DFT results

BaSnZr₂O₆ in Pmm2, no. 25, -3.6% biaxial strain in the (010) plane, other dimensions held by MACE-MPA-0 (machine-learned potential) => E_strain 43.93 meV/atom, average of the two in-plane principal stresses (tension taken as positive) -13.97 GPa
rhombohedral LaFeO3 in R-3c by PBE+U => atomic volume 12.4 Å³ per atom; vs lab value: LaFeO3 (Pnma): volume 12.14 Å³/atom (275 K, diffraction)
TaNb3C4 in R-3m by r²SCAN => formation energy per atom -0.71 eV per atom
Hf₃CrC₂N₂ in P4mm, no. 99, -0.5% biaxial strain in the (001) plane by GGA-PBE => DOS within ~0.2 eV of EF 0.232 states/eV per atom, DOS spin polarization near EF 18.13 %, maximum site-projected spin moment 2.666 Bohr magnetons, E_strain 1.071 meV/atom, average of the two in-plane principal stresses (tension taken as positive) -2.807 GPa
VZrCN in R3m, no. 160 by GGA-PBEsol => formation energy per atom -1.09 eV per atom
Li2SbAsO6 in R3 by GGA-PBEsol => atomic volume 10.5 Å³ per atom
GaAl₂PAs₂ in P3m1, no. 156, -0.5% uniaxial strain along [0001] by GGA-PBEsol => unit-cell edge length a 3.968 Å, lattice constant c 9.650 Å, mass per unit volume 3.843 g/cm^3, avg. NN distance rNN 2.408 Å, minimum distance from Al to its nearest neighbors 2.369 Å, maximum distance from Al to its first-shell neighbors 2.451 Å
Sr₂RuSnO₆ in I4/m, no. 87 by SevenNet-0 (machine-learned potential) => atomic volume 13.3 Å³ per atom
WMo₂S₆ in Cm, no. 8, +1.5% uniaxial strain along [010] by PBE+D3(BJ) => E_strain 2.483 meV/atom, tension-positive uniaxial stress 3.147 GPa
InAl₂AsBi₂ in Cm, no. 8 by PET-MAD-S 1.6 (machine-learned potential) => lowest ω_opt(Γ) (< 0 if imaginary) 41.55 1/cm
GeSiN2O in P21 by SevenNet-0+D3(BJ) (machine-learned potential) => atomic volume 12.8 Å³ per atom
TaSbO5 in I4mm, at 15 GPa by GGA-PBEsol => atomic volume 16.4 Å³ per atom
InGaAsSb in Pmm2, no. 25, +1.2% biaxial strain in the (001) plane by GGA-PBE => maximum distance from Ga to its first-shell neighbors 2.691 Å, ε⊥ (normal to the (001) plane) -1.138 %
Ag₅In₃Sn₄ in Pmm2, no. 25 by GGA-PBEsol => atomic volume 21.5 Å³ per atom
ScPtSb in F4̄3m, no. 216, on the lattice of ScNiSb by r²SCAN (remark: without LO-TO splitting) => ω_max(Γ) 290 1/cm
Au₂Ag₃In₃ in Pmm2, no. 25, -4.5% uniaxial strain along [100], other dimensions held by GGA-PBEsol => calculated electronic band gap 0.00 eV
CrTiHfN₃ in I4mm, no. 107 by GGA-PBE => DOS within ~0.2 eV of EF 0.353 states/eV per atom, DOS spin polarization near EF -11.74 %, maximum site-projected spin moment 2.073 Bohr magnetons
SnPb₃SSe₂Te in Fmmm, no. 69 by HSE (remark: doubtful: it includes the strain energy of another functional's geometry) => relative energy vs. Pmmm ordering 9.797 meV/atom
ZnCl₂ in R3̄m, no. 166 by r²SCAN+D3(BJ) (remark: doubtful: it includes the strain energy of another functional's geometry) => structural energy difference relative to the Pna21 form 25.55 meV/atom
Sr2BN2I in R-3m by GGA-PBEsol (remark: doubtful) => mh* (harmonic average over directions) 3.030 m0
In₃AlB₂N₆ in Cm, no. 8, at 2.5 GPa by GGA-PBEsol => mh* (harmonic average over directions) 0.413 m0
Fe9PtPdNi in Amm2 by GGA-PBEsol => unit-cell edge length a 3.633 Å, lattice parameter b 5.123 Å, lattice constant c 15.38 Å, mass per unit volume 10.01 g/cm^3, avg. NN distance rNN 2.500 Å, minimum distance from Fe to its nearest neighbors 2.442 Å
InGaP₂ in P3m1, no. 156, -1.5% biaxial strain in the (0001) plane by GGA-PBEsol => unit-cell edge length a 3.927 Å, lattice constant c 13.29 Å, mass per unit volume 4.612 g/cm^3, avg. NN distance rNN 2.407 Å, minimum distance from In to its nearest neighbors 2.475 Å, maximum distance from In to its first-shell neighbors 2.539 Å
MnP-type NiSi in Pnma, no. 62, +3% shear strain between [010] and [100] by GGA-PBEsol => DOS within ~0.2 eV of EF 0.264 states/eV per atom, E_strain 4.694 meV/atom, shear component of the stress tensor 4.224 GPa
LaAuIn in P6̄2m, no. 189 by optB88-vdW (remark: doubtful: it includes the strain energy of another functional's geometry) => formation energy per atom -0.80 eV per atom
CoS in P6₃/mmc, no. 194, at 7.5 GPa by GGA-PBEsol => unit-cell edge length a 3.267 Å, lattice constant c 4.992 Å, mass per unit volume 6.548 g/cm^3, avg. NN distance rNN 2.262 Å, average of the 6 shortest interatomic distances from the Co site 2.262 Å; vs lab value: CoS (NiAs type, P63/mmc) at ambient pressure: a = 3.36 Å; CoS (P63/mmc) at ambient pressure: density 5.45 g/cm³ (sulfur-rich CoS1+x, x = 0.04-0.13)
TaW₆ in Fmmm, no. 69 by r²SCAN (remark: doubtful: it includes the strain energy of another functional's geometry) => formation energy per atom -0.02 eV per atom
SrFeCO₂ in P4/mmm, no. 123, -0.75% uniaxial strain along [001] by RPBE => DOS within ~0.2 eV of EF 0.334 states/eV per atom, DOS spin polarization near EF -1.40 %, maximum site-projected spin moment 2.222 Bohr magnetons, E_strain 0.759 meV/atom, tension-positive uniaxial stress -2.330 GPa
AgCuSn₂ in P3̄m1, no. 164 by GGA-PBEsol => atomic volume 20.3 Å³ per atom
BiGaSe₂Te in R3m, no. 160 by PET-MAD-S 1.6+D3(BJ) (machine-learned potential) (remark: without LO-TO splitting) => ω_max(Γ) 189 1/cm
Sn₂HfGeN₄ in Cm, no. 8, +2.25% uniaxial strain along [100] by GGA-PBE => unit-cell edge length a 9.745 Å, lattice parameter b 5.876 Å, lattice constant c 5.326 Å, mass per unit volume 7.058 g/cm^3, avg. NN distance rNN 2.001 Å, minimum distance from Hf to its nearest neighbors 2.034 Å
MgZnSi4O10 in Amm2 by GGA-PBE (remark: without LO-TO splitting) => ω_max(Γ) 878 1/cm